* HfZrTi2Te8 (P2/m, No. 10), uniaxially strained by -0.75% along [100]: r²SCAN+D3(BJ) cell parameter a 6.674 Å, unit-cell parameter b 3.890 Å, c-axis lattice parameter 26.45 Å, volumetric mass density 6.705 g/cm³, average nearest-neighbor distance ⟨dNN⟩ 2.800 Å, shortest Zr–neighbor distance in the first coordination shell 2.862 Å
* BeZnSe2 (P1, No. 1): HSE06 hybrid DFT cell parameter a 3.815 Å, unit-cell parameter b 6.611 Å, c-axis lattice parameter 6.677 Å, volumetric mass density 4.852 g/cm³, average nearest-neighbor distance ⟨dNN⟩ 2.288 Å
* C3H3IO2 (Cmce, No. 64): r²SCAN+D3(BJ) cell parameter a 6.261 Å, unit-cell parameter b 5.598 Å, c-axis lattice parameter 27.40 Å, volumetric mass density 2.739 g/cm³, average nearest-neighbor distance ⟨dNN⟩ 1.211 Å, shortest H–neighbor distance in the first coordination shell 1.009 Å; vs experiment: a = 6.484, b = 5.637, c = 27.519 Å (213 K, diffraction, on the paper's own axes)
* elpasolite-type Cs2KBiBr6: HSE06 hybrid DFT cell parameter a 11.99 Å, volumetric mass density 3.826 g/cm³, average nearest-neighbor distance ⟨dNN⟩ 3.155 Å
* CO2 (Pbcn): HSE06+D3 cell parameter a 4.866 Å, unit-cell parameter b 6.423 Å, c-axis lattice parameter 5.954 Å, volumetric mass density 1.571 g/cm³, average nearest-neighbor distance ⟨dNN⟩ 1.162 Å, shortest O–neighbor distance in the first coordination shell 1.162 Å; vs experiment: CO2 (dry ice, Pa-3): density = 1560 kg/m³
* Zr3TiCo4Ge4 (Pm, No. 6), uniaxially strained by +0.8% along [100]: r2SCAN meta-GGA cell parameter a 6.523 Å, unit-cell parameter b 3.883 Å, c-axis lattice parameter 7.097 Å, volumetric mass density 7.832 g/cm³, average nearest-neighbor distance ⟨dNN⟩ 2.477 Å, shortest Zr–neighbor distance in the first coordination shell 2.687 Å
* Sr4Ni3P (Pmm2, No. 25): r2SCAN meta-GGA cell parameter a 4.176 Å, unit-cell parameter b 4.526 Å, c-axis lattice parameter 10.92 Å, volumetric mass density 4.485 g/cm³, average nearest-neighbor distance ⟨dNN⟩ 2.631 Å
* Mg2ScPd9 (R-3m), at 12 GPa: r2SCAN meta-GGA cell parameter a 5.047 Å, c-axis lattice parameter 25.79 Å, volumetric mass density 9.207 g/cm³, average nearest-neighbor distance ⟨dNN⟩ 2.632 Å, shortest Sc–neighbor distance in the first coordination shell 2.914 Å, longest Sc bond length in the first coordination shell 2.914 Å
* TiMnTe4 (P-3m1, No. 164), under biaxial strain of -1.5% in the (0001) plane: rev-vdW-DF2 cell parameter a 3.708 Å, c-axis lattice parameter 12.79 Å, volumetric mass density 6.689 g/cm³, average nearest-neighbor distance ⟨dNN⟩ 2.702 Å, shortest Ti–neighbor distance in the first coordination shell 2.760 Å, longest Ti bond length in the first coordination shell 2.760 Å
* UB2C (Pmma, No. 51): DFT (PBEsol) cell parameter a 5.982 Å, unit-cell parameter b 3.439 Å, c-axis lattice parameter 4.067 Å, volumetric mass density 10.78 g/cm³, average nearest-neighbor distance ⟨dNN⟩ 1.737 Å; vs experiment: a = 6.034, b = 3.518, c = 4.107 Å (powder diffraction, on the paper's own axes)
* MnP-type VS, uniaxially strained by +1.6% along [100]: r2SCAN meta-GGA cell parameter a 5.941 Å, c-axis lattice parameter 5.724 Å, volumetric mass density 5.074 g/cm³, average nearest-neighbor distance ⟨dNN⟩ 2.332 Å, shortest V–neighbor distance in the first coordination shell 2.332 Å, longest V bond length in the first coordination shell 2.523 Å; vs experiment: VS (Pnma): a = 5.854, b = 3.31, c = 5.825 Å (diffraction, on the paper's own axes); unstrained VS (hexagonal, P63/mmc): density = 4.89 g/cm³ (theoretical density)
* Ta3ReS6Se2 (Imm2, No. 44), under biaxial strain of -1.5% in the (010) plane: r²SCAN+D3(BJ) cell parameter a 3.244 Å, unit-cell parameter b 25.19 Å, c-axis lattice parameter 5.615 Å, volumetric mass density 7.813 g/cm³, average nearest-neighbor distance ⟨dNN⟩ 2.440 Å, shortest Ta–neighbor distance in the first coordination shell 2.430 Å
* C7H9N (Fdd2), at 1.5 GPa: HSE06+D3 cell parameter a 13.12 Å, unit-cell parameter b 14.11 Å, c-axis lattice parameter 6.035 Å, volumetric mass density 1.274 g/cm³, average nearest-neighbor distance ⟨dNN⟩ 1.130 Å, shortest H–neighbor distance in the first coordination shell 1.081 Å; vs experiment: C7H9N (Fdd2): a = 13.782, b = 14.805, c = 6.317 Å (120 K, diffraction, on the paper's own axes)
* 2H-LiTaS2 (P63/mmc, No. 194): DFT (PBEsol) cell parameter a 3.316 Å, c-axis lattice parameter 12.84 Å, volumetric mass density 6.849 g/cm³, average nearest-neighbor distance ⟨dNN⟩ 2.486 Å
* Ta5W4 (I4/mmm, No. 139): r2SCAN meta-GGA cell parameter a 9.740 Å, c-axis lattice parameter 3.233 Å, volumetric mass density 17.76 g/cm³, average nearest-neighbor distance ⟨dNN⟩ 2.770 Å
* SrAg3Al2 (P6/mmm, No. 191): r2SCAN meta-GGA cell parameter a 5.792 Å, c-axis lattice parameter 4.266 Å, volumetric mass density 6.233 g/cm³, average nearest-neighbor distance ⟨dNN⟩ 2.816 Å
* NbS (P-6m2, No. 187), uniaxially strained by +1.5% along [1-100]: r2SCAN meta-GGA cell parameter a 3.335 Å, c-axis lattice parameter 3.302 Å, volumetric mass density 6.590 g/cm³, average nearest-neighbor distance ⟨dNN⟩ 2.526 Å, shortest S–neighbor distance in the first coordination shell 2.526 Å, longest S bond length in the first coordination shell 2.535 Å; vs experiment: unstrained NbS (WC type, P-6m2): a = 3.32, c = 3.23 Å (S-poor, in equilibrium with Nb, X-ray powder diffraction)
* Mg2TiO4 (Imma), at 12 GPa: HSE06 hybrid DFT cell parameter a 5.748 Å, unit-cell parameter b 11.81 Å, c-axis lattice parameter 8.222 Å, volumetric mass density 3.821 g/cm³, average nearest-neighbor distance ⟨dNN⟩ 1.869 Å, shortest Mg–neighbor distance in the first coordination shell 1.998 Å; vs experiment: Mg2TiO4 (spinel, Fd-3m) at ambient pressure: density = 3.53 g/cm³ (X-ray density)
* Hf2ZrTiSe8 (P2, No. 3), under biaxial strain of -1.6% in the (100) plane: r²SCAN+D3(BJ) cell parameter a 6.190 Å, unit-cell parameter b 7.304 Å, c-axis lattice parameter 6.318 Å, volumetric mass density 6.556 g/cm³, average nearest-neighbor distance ⟨dNN⟩ 2.600 Å, shortest Ti–neighbor distance in the first coordination shell 2.560 Å
* Ta5Cr2 (R-3m, No. 166), under biaxial strain of -0.75% in the (0001) plane: r2SCAN meta-GGA cell parameter a 4.494 Å, c-axis lattice parameter 19.26 Å, volumetric mass density 14.92 g/cm³, average nearest-neighbor distance ⟨dNN⟩ 2.642 Å, shortest Ta–neighbor distance in the first coordination shell 2.610 Å, longest Ta bond length in the first coordination shell 3.207 Å
* C10H14O4Pt (P-1, No. 2), under biaxial strain of +1% in the (001) plane: r²SCAN+rVV10 cell parameter a 5.758 Å, unit-cell parameter b 6.848 Å, c-axis lattice parameter 7.874 Å, volumetric mass density 2.469 g/cm³, average nearest-neighbor distance ⟨dNN⟩ 1.174 Å, shortest Pt–neighbor distance in the first coordination shell 1.985 Å; vs experiment: C10H14O4Pt (P-1): a = 5.724, b = 7.075, c = 7.942 Å (single crystal, 200 K, single-crystal X-ray diffraction, on the paper's own axes)
* Ge2Sn3C3 (Pm, No. 6), uniaxially strained by +1.5% along [100]: r2SCAN meta-GGA cell parameter a 5.409 Å, unit-cell parameter b 3.659 Å, c-axis lattice parameter 7.281 Å, volumetric mass density 6.193 g/cm³, average nearest-neighbor distance ⟨dNN⟩ 1.974 Å, shortest C–neighbor distance in the first coordination shell 1.539 Å
* Cd2ZnS2Te (P3m1, No. 156): r2SCAN meta-GGA cell parameter a 4.184 Å, c-axis lattice parameter 10.46 Å, volumetric mass density 5.046 g/cm³, average nearest-neighbor distance ⟨dNN⟩ 2.534 Å, shortest S–neighbor distance in the first coordination shell 2.493 Å, longest S bond length in the first coordination shell 2.559 Å
* Tl2SnCl6 (Fm-3m, No. 225): r2SCAN meta-GGA cell parameter a 10.00 Å, volumetric mass density 4.912 g/cm³, average nearest-neighbor distance ⟨dNN⟩ 2.686 Å; vs experiment: a = 9.99 Å (K2PtCl6 type (J1_1))